compound; space group; case; method; result; measured
ordered Zr1.5Ti0.5NbN3; Pm, #6; -; PBE; "cell parameter a 5.497 angstrom; lattice constant b 3.165 angstrom; lattice constant c 7.791 angstrom; crystal density 7.246 g/cm^3; mean nearest-neighbour distance 2.197 angstrom; conventional-cell β 90.42 °"; -
CoCuBaAs2; I-4m2, #119; -2% isotropic strain within the (001) plane; PBE; "cell parameter a 4.050 angstrom; lattice constant c 12.54 angstrom; crystal density 6.614 g/cm^3; mean nearest-neighbour distance 2.596 angstrom; shortest Cu–X distance (X in the first shell) 2.391 angstrom; distance from Cu to its farthest first-shell neighbor 2.391 angstrom"; -
FeBe2BaO4; P-62c, #190; -; PBE+U; "cell parameter a 4.995 angstrom; lattice constant c 9.263 angstrom"; -
ZrTiO4; Pmn21; +1.6% biaxial strain in the (010) plane; PBEsol; "cell parameter a 3.954 angstrom; lattice constant b 6.123 angstrom; lattice constant c 9.414 angstrom; crystal density 2.959 g/cm^3; mean nearest-neighbour distance 1.892 angstrom; shortest Ti–X distance (X in the first shell) 1.796 angstrom"; unstrained ZrTiO4 (orthorhombic, Pbcn): density = 5.15 g/cm³ (theoretical density from unit cell)
Cs2Cr4O7; Cm; -; PBE+U; "cell parameter a 5.341 angstrom; lattice constant b 9.616 angstrom; lattice constant c 7.112 angstrom; conventional-cell β 91.70 °"; -
TiSO5; Pnma; at 1.5 GPa; PBEsol; "cell parameter a 11.07 angstrom; lattice constant b 5.226 angstrom; lattice constant c 6.550 angstrom; crystal density 2.802 g/cm^3; mean nearest-neighbour distance 1.558 angstrom; shortest Ti–X distance (X in the first shell) 1.780 angstrom"; "TiSO5 (orthorhombic, Pmn21) at ambient pressure: density = 2.96 g/cm³; TiSO5 (Pnma): a = 10.953, b = 5.152, c = 6.426 Å (298 K, diffraction, on the paper's own axes)"
Ba3FeN3; P63/m; -4.5% biaxial strain in the (0001) plane; PBEsol; "cell parameter a 7.603 angstrom; lattice constant c 5.754 angstrom; crystal density 5.878 g/cm^3; mean nearest-neighbour distance 2.141 angstrom; shortest Fe–X distance (X in the first shell) 1.708 angstrom; distance from Fe to its farthest first-shell neighbor 1.708 angstrom"; -
ordered W0.5Mo0.5O3; Amm2, #38; -; PBEsol; "cell parameter a 7.392 angstrom; lattice constant b 5.487 angstrom; lattice constant c 5.517 angstrom; crystal density 5.577 g/cm^3; mean nearest-neighbour distance 1.789 angstrom; shortest Mo–X distance (X in the first shell) 1.736 angstrom"; -
MnP-type WP; Pnma, #62; +1% strain applied along the [100] axis; PBE; "cell parameter a 5.812 angstrom; lattice constant b 3.263 angstrom; lattice constant c 6.228 angstrom; crystal density 12.08 g/cm^3; mean nearest-neighbour distance 2.480 angstrom; shortest W–X distance (X in the first shell) 2.480 angstrom"; "WP (Pnma): a = 5.732, b = 3.249, c = 6.225 Å (single crystal, 120 K, single-crystal XRD, on the paper's own axes); unstrained WP (MnP-type, Pnma): density = 12.3 g/cm³"
Mg3ZnO4; P4/mmm; -; PBEsol; "cell parameter a 2.991 angstrom; lattice constant c 8.447 angstrom; crystal density 4.445 g/cm^3; mean nearest-neighbour distance 2.102 angstrom; shortest O–X distance (X in the first shell) 2.091 angstrom; distance from O to its farthest first-shell neighbor 2.132 angstrom"; -
WMoSe4; P-6m2; -1.5% uniaxial strain along [0001]; PBE+D3(BJ); "cell parameter a 3.283 angstrom; lattice constant c 12.57 angstrom; crystal density 8.434 g/cm^3; mean nearest-neighbour distance 2.530 angstrom; shortest Mo–X distance (X in the first shell) 2.526 angstrom; distance from Mo to its farthest first-shell neighbor 2.526 angstrom"; -
GaAuI4; C2/m, #12; at 3 gigapascals; PBE+D3(BJ); "cell parameter a 13.24 angstrom; lattice constant b 3.974 angstrom; lattice constant c 7.149 angstrom; crystal density 7.186 g/cm^3"; -